With r²SCAN, we obtain for Pb2ZrNbO6 (lead zirconium niobium oxide) in #123 ((001) in-plane biaxial strain of +1%) a unit cell dimension a of 5.872 Å, a c-axis lattice parameter of 4.088 Å, a D_calc of 8.184 g/cc, an average nearest-neighbor distance of 2.209 Å, a distance from oxygen to the closest atom in its first coordination shell of 2.026 Å and a longest O bond length in the first coordination shell of 2.126 Å.
With GGA-PBEsol, we obtain for Sn3Ge7 (tin germanide) in #160 (remark: doubtful) a DOS within ~0.2 eV of EF of 0.060 states/eV per atom.
With PBE+D3, we obtain for zinc sulphide in #180 a wavenumber of the lowest-lying optical phonon at the Brillouin zone centre (negative if imaginary) of 51.51 cm-1.
With SevenNet-0 (machine-learned potential), we obtain for Ta5C6 (tantalum carbide) in #193 a mean atomic volume of 12.1 Å^3/atom.
Calculations on the Cr-Fe-Pt compound CrFePt2 in #47 with GGA-PBE yield a mean atomic volume of 14.1 Å^3/atom.
With PET-OMat-S (machine-learned potential), we obtain for CrNbCSi in R3m (-2.4% biaxial strain in the (0001) plane) a mean atomic volume of 12.4 Å^3/atom.
With CHGNet 0.3.0+D3(BJ) (machine-learned potential), we obtain for PbBi2TiO6 in R32 (at 6 GPa) a mean atomic volume of 15.0 Å^3/atom.
With GGA-PBEsol, we obtain for LuTiAl2O6 in P4/mmm (on the lattice of LuYAl2O6) an average nearest-neighbor distance of 1.977 Å and a mean distance d_avg of the 12 nearest atoms from the Ti site of 2.581 Å.
With GGA-PBEsol, we obtain for a 2D slab of GeSb2Se2Te2 (biaxially strained in plane by -0.75%) (remark: doubtful) an ionization energy of 5.63 eV.
Calculations on MnP-type palladium monosilicide in #62 with GGA-PBE yield a DOS within ~0.4 eV of EF of 0.290 states/eV per atom.
Calculations on Mg3Ir in P63/mmc with GGA-PBEsol yield a unit cell dimension a of 4.540 Å, a c-axis lattice parameter of 8.202 Å, a D_calc of 6.014 g/cc, an average nearest-neighbor distance of 2.655 Å, a distance from magnesium to the closest atom in its first coordination shell of 2.621 Å and a longest Mg bond length in the first coordination shell of 2.977 Å. In experiments on it, a = 4.549, c = 8.229 Å (diffraction).
Calculations on Sn3GeO4 in C2/m with DFT-LDA yield a conduction-band effective mass of 0.37 m₀.